Calculated properties

At the rigid-ion Morse (force field) level, tetragonal SrZrO3 (space group I4/mcm, #140) (-0.8% [001] uniaxial strain) shows a total energy per atom referenced to zero strain of 1.069 meV per atom and a σ_uniaxial (tensile > 0) of -3.098 GPa.
At the r2SCAN level, GaB2N2P (space group P3m1, #156) (remark: without LO-TO splitting) shows a highest optical phonon frequency at Γ of 989 cm^-1.
At the PBE level, InNO4 (space group P3221, #154) (-2% [11-20] uniaxial strain) shows a total energy per atom referenced to zero strain of 1.831 meV per atom and a σ_uniaxial (tensile > 0) of -2.541 GPa.
According to LDA, PaOBr3 (space group C2/m, #12) (+3.6% shear, axes [100] and [010]) (remark: doubtful) has a directional harmonic mean hole mass ⟨1/m_h*⟩⁻¹ of 2.013 m₀.
According to PBEsol, γ-Si3N4 (space group Fd-3m) has a mean atomic volume of 8.3 Å^3/atom. In the lab, Si3N4 (P63/m) shows a volume of 10.42 Å³/atom (diffraction).
At the PBE level, MgLa2O4 (space group I4/mmm, #139) (+2.4% [110] uniaxial strain) (remark: doubtful) shows a directional harmonic mean hole mass ⟨1/m_h*⟩⁻¹ of 1.723 m₀.
At the LDA level, spinel CdGa2O4 (space group Fd-3m, #227) (+1% [110] uniaxial strain) shows a calculated minimum direct band gap of 1.500 eV. As measured, unstrained CdGa2O4 (Fd-3m) has a band gap of 3.5 eV (powder, diffuse reflectance).
According to PET-OMat-S (machine-learned potential), ordered GeS0.5Se0.5 (space group R-3m, #166) has a C44 of 50.76 GPa, a Poisson's ratio ν_H in the Hill approximation of 0.254, a longitudinal wave speed c_L in a polycrystal of 4.549 km s⁻¹, a S-wave velocity of the polycrystalline material of 2.614 km s⁻¹ and a θ_D from elastic constants of 311.1 K.